{"compound": "hafnium nickel germanide (HfNiGe)", "space_group": "F-43m, No. 216", "system": "(001) plane strained biaxially by +1%", "method": "DFT-PBEsol", "volume [Å³/atom]": 16}
{"compound": "Ag-In-Sn compound Ag6InSn", "space_group": "Pmm2, No. 25", "system": "(100) plane strained biaxially by +0.5%", "method": "CHGNet 0.3.0 (machine-learned potential)", "volume [Å³/atom]": 20}
{"compound": "Ru-Pt compound Ru5Pt", "space_group": "Pmmn, No. 59", "method": "DFT-PBEsol", "volume [Å³/atom]": 14}
{"compound": "C15 Au2Pb", "method": "PET-MAD-S 1.6 (machine-learned potential)", "volume [Å³/atom]": 22, "observed": "volume = 20.75 Å³/atom (diffraction)"}
{"compound": "SnGe3Se2S2", "space_group": "Pm, No. 6", "system": "(001) plane strained biaxially by -1.5%", "method": "rev-vdW-DF2", "volume [Å³/atom]": 23}
{"compound": "hafnium zirconium oxide (HfZr3O8)", "space_group": "P-4m2, No. 115", "system": "(001) plane strained biaxially by +0.75%", "method": "DFT-PBE", "volume [Å³/atom]": 12}
{"compound": "cadmium zinc sulfide (CdZn3S4)", "space_group": "P3m1, No. 156", "system": "+1.2% uniaxial strain parallel to [1-100]", "method": "Stillinger-Weber (force field)", "volume [Å³/atom]": 21}
{"compound": "Co-Au-Bi compound CoAuBi4", "space_group": "C2/m, No. 12", "method": "vdW-DF2", "volume [Å³/atom]": 30}
{"compound": "Ho-Sm-La-Co compound Ho2SmLa2Co15", "space_group": "P4/mmm, No. 123", "method": "DFT-PBE", "volume [Å³/atom]": 16}
{"compound": "zirconia", "space_group": "P42/nmc, No. 137", "system": "(110) plane strained biaxially by +1.5%", "method": "rigid-ion Morse (force field)", "remark": "doubtful", "volume [Å³/atom]": 11, "observed": "unstrained ZrO2 (P42/nmc): volume = 11.16 Å³/atom (diffraction)"}
{"compound": "aluminum gallium oxide (AlGaO3)", "space_group": "R3c, No. 161", "system": "(11-20) plane strained biaxially by +2%", "method": "PBE+D3", "volume [Å³/atom]": 10}
{"compound": "Ru-Co-Cu-Al compound RuCoCuAl3", "space_group": "Amm2, No. 38", "system": "+1.2% uniaxial strain parallel to [100]", "method": "CHGNet 0.3.0 (machine-learned potential)", "volume [Å³/atom]": 13}